First-principles data

[B3PW91] 1T-hafnium diselenide in P-3m1, No. 164, ε_biax = +0.8% in the (0001) plane: calculated smallest direct gap = 2.566 eV; vs observed: unstrained HfSe2 (1T, P-3m1): smallest direct gap 2.02 eV (reflectivity)
[GW (G0W0 from PBEsol)] tetragonal PbTiO3 in P4mm, -3% uniaxial strain along [100]: calculated smallest direct gap = 4.274 eV
[GGA-PBE] HgZnSe2 in P2, No. 3, constrained to the HgZnS2 lattice: calculated smallest direct gap = 0.422 eV
[GGA-PBE] Ba2ZrSnO6 in P4/mmm, No. 123, -3% axial strain along [001] at fixed cross-section: calculated smallest direct gap = 3.115 eV; vs observed: unstrained BaZr0.5Sn0.5O3 (alloy, Pm-3m): band gap 4.2 eV (UV-vis diffuse reflectance at room temperature)
[LDA] Pb2TiSnO6 in P4mm, No. 99: calculated smallest direct gap = 2.064 eV
[r²SCAN] Ag2TaNbO6 in C2: calculated smallest direct gap = 1.951 eV
[r²SCAN] rutile titanium dioxide in P42/mnm, No. 136: calculated smallest direct gap = 2.237 eV; vs observed: smallest direct gap 3.2 eV (rutile)
[r²SCAN] Zn2SSe in P3m1, No. 156, (0001) biaxial strain, ε∥ = +2%, ε⊥ = 0: calculated smallest direct gap = 2.010 eV
[GGA-PBE] anatase hafnium oxide in I41/amd, No. 141: calculated smallest direct gap = 4.606 eV; vs observed: HfO2 (phase not stated): smallest direct gap 5.9 eV
[PBEsol+D3] Cd3Se2Te in Cmc21, No. 36, ε_biax = +1% in the (010) plane: calculated smallest direct gap = 0.221 eV
[HSE06@PBE] GeSn5N8 in Pm, No. 6: calculated smallest direct gap = 1.426 eV
[GGA-PBEsol] Ga3V3N8 in Pm, No. 6, [001] axis strained uniaxially by +3%: calculated smallest direct gap = 0.936 eV
[PBE+D3(BJ)] B3Al2Sb5 in C2: calculated smallest direct gap = 1.328 eV
[HSE06@PBE] InGa2AlO6 in R3, No. 146, [0001]–[11-20] shear strain: +2.25%: calculated smallest direct gap = 4.555 eV
[HSE06@PBE] BaPbSn2O6 in P4/mmm, +2.4% shear strain between [100] and [001]: calculated smallest direct gap = 3.580 eV
[B3LYP] BaCaTi2O6 in P4/mmm, +1% uniaxial strain along [110], other dimensions held: calculated smallest direct gap = 3.782 eV